Within AM05, a Zn-for-Al substitution (Zn<sub>Al</sub>) in Zr<sub>2</sub>V<sub>3</sub>Al in No. 166 (1 in 4) is found to have a density of electronic states g(E) within roughly 0.4 eV on either side of the Fermi level of 1.512 states/eV per atom.
ordered MnCoSi<sub>0.25</sub>Ge<sub>0.75</sub> in No. 6 was studied in r²SCAN, where its magnetic moment per atom equals 1.33 μB/atom.
Within GGA-PBEsol, La<sub>4</sub>CoSb<sub>2</sub> in No. 65 is found to have a bulk modulus B of 54 GPa.
Mg4ZnSe5 in R3m was studied in HLE17, where its hole conductivity effective mass (directional harmonic mean) equals 0.675 m₀.
Within GGA-PBEsol, Ga<sub>3</sub>BP<sub>4</sub> in No. 25 (remark: doubtful) is found to have a direction-averaged optical dielectric constant of 11.02 and an orientationally averaged refractive index in the long-wavelength limit of 3.319.
CoPt in P4/nmm was studied in r²SCAN, where its E<sub>form</sub> equals -0.09 eV atom⁻¹. Experimentally, CoPt (P4/mmm) has a formation enthalpy of -25 kJ/mol, or -0.13 eV/atom (thermochemical compilation).
A Br-for-Cl substitution (Br<sub>Cl</sub>) (site 1 of 2) in CuGaCl<sub>2</sub>I<sub>2</sub> in No. 1 (1 in 12) was studied in r²SCAN, where its substitutional energy equals 0.29 eV.
An isolated sheet of ordered AgBr<sub>0.5</sub>Cl<sub>1.5</sub> in No. 6 (1 layer) was studied in v2-sregTM (remark: doubtful), where its E<sub>vac</sub> − E<sub>F</sub> equals 6.92 eV.